Simulation summary

MS1 gives CaNbNO2 [P4mm] an average volume per atom of 13.9 Å³ per atom.

PET-OMAD-S+D3(BJ) (machine-learned potential) gives BeZn4SeTe4 [Imm2] (+1.5% equibiaxial strain in (001)) an average volume per atom of 24.9 Å³ per atom.

rSCAN predicts that Ti6CN5 [P-31m] has an average volume per atom of 9.6 Å³ per atom.

vdW-DF2 gives Mo3S5Se [R3] an average volume per atom of 21.4 Å³ per atom.

When unstrained Cu3PS4 (Pmn21) is measured, the volume is 17.52 Å³/atom (diffraction). r²SCAN predicts that enargite-type Cu3PS4 (-0.5% equibiaxial strain in (010)) has an average volume per atom of 17.0 Å³ per atom.

PBEsol0 predicts that AgBiO2 [C2/m] has an average volume per atom of 18.0 Å³ per atom.

HSE gives MgZn5CdO7 [Cm] an average volume per atom of 12.4 Å³ per atom.

r²SCAN gives TlGaCl2F4 [C2/m] an average volume per atom of 16.5 Å³ per atom.